Re2STe3 (space group No. 164) / rVV10 (remark: without LO-TO splitting) / highest-frequency Γ mode without LO–TO splitting 336 cm^-1
Ga2Al3P3As2 (space group R3m), +1% biaxial strain in the (0001) plane / GFN1-xTB (tight binding) / volume per atom 22 Å^3/atom
PdZnZr4 (space group No. 65) / DFT (PBEsol) (remark: without LO-TO splitting) / highest-frequency Γ mode without LO–TO splitting 215 cm^-1
AlAsB2P2 (space group No. 119) / DFT (PBEsol) / bulk elastic modulus 124 GPa
AsLiSe2 (space group No. 160) / hybrid DFT (HSE06) / calculated bandgap 1.0 eV [experiment: AsLiSe2 (Cc): optical gap 1.06 eV (at an unstated temperature)]
SY4 (space group No. 166) / DFT (PBEsol) / ΔEf -0.8 eV atom⁻¹
VAu (space group Cmmm) / PET-OMAD-S (machine-learned potential) / volume per atom 15 Å^3/atom
TiZnB (space group P-3m1) / DFT (PBEsol) / volume per atom 12 Å^3/atom
At4CdZn (space group No. 82), 1/1 SL / LAK / calculated bandgap 2.0 eV
CuPbBi (space group F-43m), at 3 GPa / DFT (r2SCAN) (remark: without LO-TO splitting) / highest-frequency Γ mode without LO–TO splitting 109 cm^-1
MoP2V (space group No. 25), 3/3 SL / DFT (r2SCAN) / room-temperature resistivity 28 uOhm cm
Cd2Hg2S3Se (space group No. 25) / hybrid DFT (HSE06) / calculated lowest direct band-gap energy E_dir 1.034 eV
SnGe2SiS8 (space group P-4) / DFT (PBEsol) / electron effective mass m* 0.56 m0
Ti2SSeTe2 (space group P3m1) / DFT (r2SCAN) (remark: doubtful: it includes the strain energy of another functional's geometry) / ΔEf -0.9 eV atom⁻¹
AsGa4P3 (space group No. 25) / GFN1-xTB (tight binding) (remark: without LO-TO splitting) / highest-frequency Γ mode without LO–TO splitting 332 cm^-1
MoSiTa2 (space group No. 40) / HSEsol (remark: doubtful: the average over energy may be far from the value at the Fermi level itself, and can even change the other way) / average DOS within approximately ±0.2 eV of the Fermi level 0.311 states/eV per atom
BaMgTe2 (space group No. 166) / DFT (r2SCAN) / lowest optical phonon frequency at Γ (imaginary shown as negative) 80.00 cm^-1 / directionally averaged lattice thermal conductivity κL at 300 K 1.262 W m⁻¹ K⁻¹ / phonon thermal conductivity perpendicular to the c-axis at 300 K 0.984 W m⁻¹ K⁻¹ / c-axis κ_lat at 300 K 1.817 W m⁻¹ K⁻¹ / mean κ_lat of the monoisotopic crystal at T = 300 K 1.269 W m⁻¹ K⁻¹
MgCdZn3Te5 (space group R3m) / DFT (r2SCAN) / ΔEf -0.6 eV atom⁻¹
Ag5Ba2LaSSe5 (space group No. 8) / hybrid DFT (HSE06) / calculated bandgap 2.0 eV
AlGa2Ir6Zn3 (space group No. 71) / SevenNet-l3i5 (machine-learned potential) / vt (polycrystal) 1.752 km/s / θD^el 244.9 K
HgO (space group No. 154), under uniaxial strain of +1.6% in the [0001] direction / rVV10 / volume per atom 17 Å^3/atom [experiment: unstrained HgO (Imm2): volume 16.13 Å³/atom (diffraction)]
AuBr4K5 (space group No. 12) / DFT (r2SCAN) / harmonic mean of the directional hole effective masses 2.885 m0
Ba2BiO6Os (space group No. 148), under uniaxial strain of -1.5% in the [1-100] direction / DFT (PBEsol) (remark: not the ground state; doubtful: the cells may differ in a second way, such as a distortion that only some of them made, so their differences needn't come from the stated change; without LO-TO splitting) / highest-frequency Γ mode without LO–TO splitting 716 cm^-1
A-type Gd2O3, -1.2% biaxial strain parallel to (10-10) / TASK / net spin moment 2.8 Bohr magnetons per atom